monoclinic BiGaO3 (P21/c), Mg_{Ga} defect, 1 out of 8 by HSE03 => calculated largest spacing between adjacent energy levels near the Fermi level 3.025 eV, calculated energy gap between occupied and unoccupied states 1.023 eV, net spin magnetic moment per cell 1 Bohr magnetons, largest local spin magnetic moment μ_spin 0.199 Bohr magnetons
trigonal SrInGeH (P3m1), As_{Ge} defect, 1 out of 9 by PBEsol => calculated largest spacing between adjacent energy levels near the Fermi level 0.398 eV, calculated energy gap between occupied and unoccupied states 0.000 eV
wurtzite InAs (P63mc) by HISS => calculated largest spacing between adjacent energy levels near the Fermi level 0.925 eV, calculated energy gap between occupied and unoccupied states 0.925 eV; vs measured: InAs (wurtzite, P63mc): band gap 0.44 eV (nanostructure, 300 K, polarized photocurrent spectroscopy)
AgCrP2S6 (P2/c), Hg substituting for Ag, 1 in 4 by HSE06 (remark: not the ground state) => calculated largest spacing between adjacent energy levels near the Fermi level 1.668 eV, calculated energy gap between occupied and unoccupied states 0.000 eV, net spin magnetic moment per cell 11 Bohr magnetons, largest local spin magnetic moment μ_spin 2.878 Bohr magnetons; vs measured: undoped AgCrP2S6 (P2/c): optical gap 1.32 eV (300 K, absorption onset from transmission and reflection)
trigonal Al21SiP11As9 (P3) by LDA => calculated largest spacing between adjacent energy levels near the Fermi level 1.264 eV, calculated energy gap between occupied and unoccupied states 0.000 eV
Rb2N3I (P4/mbm), Te substituting for I, 1 in 8 by TASK => calculated largest spacing between adjacent energy levels near the Fermi level 4.082 eV, calculated energy gap between occupied and unoccupied states 1.124 eV
trigonal YScN2 (P-3m1) by r2SCAN => calculated largest spacing between adjacent energy levels near the Fermi level 0.368 eV, calculated energy gap between occupied and unoccupied states 0.368 eV
monoclinic Y2ZrO5 (C2/c), V_{Y} (q = 0) defect, cell size N_atoms = 32 by r2SCAN => calculated largest spacing between adjacent energy levels near the Fermi level 3.519 eV, calculated energy gap between occupied and unoccupied states 0.506 eV
triclinic In8PoS7Se4 (P1), middle pair by DD-r²SCANH => calculated largest spacing between adjacent energy levels near the Fermi level 2.875 eV, calculated energy gap between occupied and unoccupied states 2.875 eV
cubic LiCa4B3N6 (Im-3m), V_{B} (q = 0) defect, cell size N_atoms = 28 by HSE06 => calculated largest spacing between adjacent energy levels near the Fermi level 1.656 eV, calculated energy gap between occupied and unoccupied states 0.963 eV, net spin magnetic moment per cell 1 Bohr magnetons, largest local spin magnetic moment μ_spin 0.297 Bohr magnetons
rhombohedral KSbP2O8 (R-3), As_{O} defect (4-fold site), 1 out of 32 by r2SCAN => calculated largest spacing between adjacent energy levels near the Fermi level 1.813 eV, calculated energy gap between occupied and unoccupied states 0.000 eV
orthorhombic GaS (Pnnm), V_{Ga} (q = 0) defect, cell size N_atoms = 64 by r²SCAN+rVV10 (remark: doubtful: it relaxed to a cell whose proportions differ from the given one's by over 8%) => calculated largest spacing between adjacent energy levels near the Fermi level 1.714 eV, calculated energy gap between occupied and unoccupied states 0.000 eV; vs measured: undoped GaS (P63/mmc): band gap 2.5 eV
orthorhombic Ba3Sn2O7 (Cmmm), Cl_{O} defect (site 4 of 4), 1 out of 14 by r²SCAN+D3(BJ) => calculated largest spacing between adjacent energy levels near the Fermi level 1.446 eV, calculated energy gap between occupied and unoccupied states 0.000 eV
monoclinic Sc3Al3N2O6 (C2/m), V_{Sc} (q = 0) defect (6-fold site), cell size N_atoms = 28 by MS0 (remark: doubtful: the moment doesn't fit the electron count, so bands are partly filled on this k-mesh) => calculated largest spacing between adjacent energy levels near the Fermi level 1.544 eV, calculated energy gap between occupied and unoccupied states 0.000 eV
Rh2O3(II)-type Al2O3, As_{Al} defect, 1 out of 16 by HSE06 => calculated largest spacing between adjacent energy levels near the Fermi level 5.375 eV, calculated energy gap between occupied and unoccupied states 5.375 eV; vs measured: undoped Al2O3 (phase not stated): band gap 8.8 eV (approximate)
monoclinic NiC4N2H8O4 (C2/m) by HSE06 => calculated largest spacing between adjacent energy levels near the Fermi level 3.497 eV, calculated energy gap between occupied and unoccupied states 3.497 eV, largest local spin magnetic moment μ_spin 1.708 Bohr magnetons
monoclinic SnGeSe3 (P21/c), Sn_{i} (q = 0) defect, cell size N_atoms = 40 by DSH => calculated largest spacing between adjacent energy levels near the Fermi level 1.026 eV, calculated energy gap between occupied and unoccupied states 1.026 eV
trigonal ZrSiC2 (P3m1), Ta_{Zr} defect, 1 out of 9 by HSE06 => calculated largest spacing between adjacent energy levels near the Fermi level 1.298 eV, calculated energy gap between occupied and unoccupied states 0.000 eV
rhombohedral NaYIn2I6 (R3) by RS-DDH => calculated largest spacing between adjacent energy levels near the Fermi level 3.571 eV, calculated energy gap between occupied and unoccupied states 3.571 eV
monoclinic FrAsSe3 (P21), Se_{As} (q = 0) defect, cell size N_atoms = 30 by r2SCAN => calculated largest spacing between adjacent energy levels near the Fermi level 0.533 eV, calculated energy gap between occupied and unoccupied states 0.497 eV
monoclinic Y2C3N6 (C2/m), Er_{Y} defect, doped with 25% erbium by DD-r²SCANH (remark: doubtful) => calculated largest spacing between adjacent energy levels near the Fermi level 4.332 eV
In4S3Se3 (C2) by HSE06 => calculated largest spacing between adjacent energy levels near the Fermi level 0.628 eV, calculated energy gap between occupied and unoccupied states 0.628 eV
monoclinic USeO5 (P21/m), N_{O} defect (site 1 of 3), 1 out of 20 by HSE06+D3(BJ) => calculated largest spacing between adjacent energy levels near the Fermi level 2.877 eV, calculated energy gap between occupied and unoccupied states 2.877 eV, net spin magnetic moment per cell 1 Bohr magnetons, largest local spin magnetic moment μ_spin 0.619 Bohr magnetons
Ag3BrI2 (Cm), neutral Br vacancy, 30-atom cell by r2SCAN => calculated largest spacing between adjacent energy levels near the Fermi level 2.340 eV, calculated energy gap between occupied and unoccupied states 0.000 eV